First-principles data

| Formula | Symmetry | System | Theory | Remark | Result | observed |
|---|---|---|---|---|---|---|
| HfO2 | P42/nmc | at 8 GPa | DFT (LDA) | - | V/N 10 A^3/atom | HfO2 (P21/c) at ambient pressure: volume = 11.53 Å³/atom (diffraction) |
| Pd$_4$GeV | P$\bar{6}$m2 | - | MACE-MPA-0 (machine-learned potential) | without LO-TO splitting | highest phonon wavenumber at q = 0 (without LO–TO splitting) 193 1/cm | - |
| GaBNP | P3m1 | - | r2SCAN+D3(BJ)-ATM | - | formation enthalpy -0.5 eV per atom | - |
| MgGeN2 | R-3m | - | vdW-DF-C09 | - | V/N 10 A^3/atom | - |
| In2GaTe4 | P3m1 | - | PBE+D3(BJ) | - | formation enthalpy -0.2 eV per atom | - |
| vacancy-ordered double perovskite Rb$_2$WCl$_6$ | - | -3% isotropic strain within the (111) plane | optB86b-vdW | - | DOS within ~0.2 eV of E$_F$ 1.091 states/eV per atom | - |
| Pb2SnTiO6 | P4mm | - | DFT (LDA) | without LO-TO splitting | highest phonon wavenumber at q = 0 (without LO–TO splitting) 747 1/cm | - |
| HfZrO4 | Pc | - | DFT (PBEsol) | - | a-axis lattice constant 5.047 angstrom; b 5.027 angstrom; unit cell dimension c 5.231 angstrom; density 8.352 g/cc; mean nearest-neighbour distance 2.060 angstrom; conventional unit cell angle β 90.19 ° | - |
| CdHgBe2S4 | P3m1 | - | DFT (r2SCAN) | without LO-TO splitting | highest phonon wavenumber at q = 0 (without LO–TO splitting) 642 1/cm | - |
| Na$_3$PaF$_8$ | I4/mmm | - | r2SCAN+rVV10 | - | V/N 13 A^3/atom | volume = 13.79 Å³/atom (diffraction) |
| C | - | atomically thin sheet, -1% in-plane uniaxial strain perpendicular to the shortest lattice vector | rSCAN | doubtful: the k-mesh, or the interpolation on it, may be too coarse | strain energy 2.518 meV/atom; σ$_{2D}$ (uniaxial, tensile positive) -3.226 N/m | - |
| Mo$_2$S$_3$Se | - | atomically thin sheet | HSE06@PBE | doubtful | E$_{vac}$ − E$_{VBM}$ 6.1 eV | - |
| Ti$_2$Pt$_3$Se$_{10}$ | P$\bar{3}$m1 | - | DFT (LDA) | doubtful | DOS within ~0.4 eV of E$_F$ 0.314 states/eV per atom | - |
| Sc3YGaN5 | R3m | - | r2SCANh | - | calculated min. direct gap 2.288 eV | - |
| Cu$_3$Au$_5$ | I4/mmm | -2.4% [110] uniaxial strain | DFT (PBE) | - | DOS within ~0.2 eV of E$_F$ 0.275 states/eV per atom | - |
| LaScCr$_2$O$_6$ | R3 | at p = 5 GPa | DFT (r2SCAN) | - | magnetization M 0.0 Bohr magnetons per atom | - |
| AlB$_3$N$_4$ | C2/m | +1% isotropic strain within the (001) plane | PBE0@PBE | - | calculated min. direct gap 4.895 eV | - |
| wurtzite AlP | - | +1% isotropic strain within the (0001) plane | DFT (PBEsol) | - | V/N 21 A^3/atom | - |
| PbSnSSe | Amm2 | at p = 2 GPa | PBE0@PBE | - | calculated band-gap energy 1.5 eV | - |
| cubic BaTiO3 | Pm-3m | -0.8% biaxial strain in the (001) plane | GW (G0W0 from PBE) | - | calculated min. direct gap 3.173 eV | unstrained BaTiO3 (Pm-3m): band gap = 3.41 eV (thermal gap from high-temperature equilibrium conductivity (above 600 C), conductivity minimum vs PO2) |
| MnFeCoNi | Pmm2 | - | DFT (PBEsol) | - | V/N 11 A^3/atom | - |
| ZnTe | F-43m | +0.8% uniaxial strain along [001] | RPBE | - | V/N 31 A^3/atom | unstrained ZnTe (F-43m): volume = 28.22 Å³/atom (diffraction) |
| SnSiO$_4$ | I4$_1$/a | - | rigid-ion Morse (force field) | - | V/N 10 A^3/atom | - |
| InBNAs | P3m1 | at p = 2 GPa | DFT (LDA) | - | V/N 14 A^3/atom | - |
| rhombohedral Bi$_2$Se$_3$ | - | +3% biaxial strain in (0001), no Poisson relaxation | revPBE+D3(BJ) | - | calculated band-gap energy 0.2 eV | unstrained Bi2Se3 (rhombohedral alpha, R-3m): band gap = 0.35 eV |
| Mg$_2$Cd$_2$SeTe$_3$ | C2 | - | DFT (r2SCAN) | without LO-TO splitting | highest phonon wavenumber at q = 0 (without LO–TO splitting) 274 1/cm | - |
| KCuVN$_2$ | P$\bar{4}$m2 | -1% [110] uniaxial strain | SevenNet-0 (machine-learned potential) | - | V/N 15 A^3/atom | - |
| Cs2PbHgBr6 | P4/mmm | - | DFT (PBE) | - | formation enthalpy -1.2 eV per atom | - |
| HfSnSe$_2$Te$_2$ | - | atomically thin sheet, +4% in-plane uniaxial strain perpendicular to the shortest lattice vector | DFT (PBE) | doubtful | electron work function 5.6 eV | - |
| AuAg$_3$In | R3m | - | PET-OMAD-S (machine-learned potential) | - | lowest zone-centre optic mode frequency (negative when imaginary) 42.99 1/cm | - |
| PtNi$_3$Ti$_2$Si$_2$ | Pm | -1.2% [001] uniaxial strain | rSCAN | - | DOS within ~0.2 eV of E$_F$ 0.448 states/eV per atom | - |
| δ-MoN | P63mc | +1.2% biaxial strain in the (0001) plane | PET-MAD-S 1.6 (machine-learned potential) | - | V/N 10 A^3/atom | unstrained MoN (P63mc): volume = 10.01 Å³/atom (diffraction) |